{"formula": "PtCoCu2Al4", "sg": "Pmm2, No. 25", "xc": "r2SCAN+rVV10", "calculated band gap [eV]": 0.0}
{"formula": "hexagonal CdTe", "case": "(10-10) face, 15.9 Å film", "xc": "PBEsol", "calculated band gap [eV]": 1.1, "lab value": "CdTe (P63mc): band gap 1.47 eV (film, UV-Vis absorption)"}
{"formula": "cotunnite-type PbF2", "case": "(001) face, 7.6 Å film", "xc": "r2SCAN", "calculated band gap [eV]": 5.0, "lab value": "bulk PbF2 (CaF2 type, Fm-3m): band gap 5.0 eV (approximate)"}
{"formula": "3R-NbSe2", "case": "nanosheet, 2 layers", "xc": "optB86b-vdW", "calculated band gap [eV]": 0.0, "lab value": "bulk NbSe2 (trigonal prismatic polymorph): band gap 0 eV (a metal, no gap)"}
{"formula": "MoSi2-type FeAl2", "sg": "I4/mmm, No. 139", "case": "(100) face, 5.9 Å film", "xc": "r2SCAN+rVV10", "remark": "doubtful", "calculated band gap [eV]": 0.0}
{"formula": "Pb2SSe", "sg": "P4mm", "case": "(110) surface, 18.4 Å film", "xc": "HSE06", "calculated band gap [eV]": 1.4, "lab value": "bulk PbS0.5Se0.5 (alloy, Fm-3m): band gap 0.33 eV (300 K)"}
{"formula": "brookite TiO2", "case": "(010) face, 4.6 Å film", "xc": "PBEsol", "calculated band gap [eV]": 3.4, "lab value": "bulk TiO2 (brookite, Pbca): band gap 3.0 eV"}
{"formula": "GaYO3", "sg": "R-3c", "xc": "HSEsol", "calculated band gap [eV]": 5.8}
{"formula": "ordered Ge0.5Si0.5O2", "sg": "Cmmm, No. 65", "case": "(010) face, 6.1 Å film", "xc": "HSE06@PBE", "calculated band gap [eV]": 4.4}
{"formula": "BaHfZn2", "sg": "P4/mmm, No. 123", "case": "(110) face, 9.9 Å film", "xc": "rev-vdW-DF2", "calculated band gap [eV]": 0.0}
{"formula": "Ti", "case": "(11-20)-oriented slab, about 7 Å thick", "xc": "PBE", "calculated band gap [eV]": 0.0}
{"formula": "GaAl2P2As", "sg": "Imm2, No. 44", "xc": "HSE06@PBE", "calculated band gap [eV]": 2.2}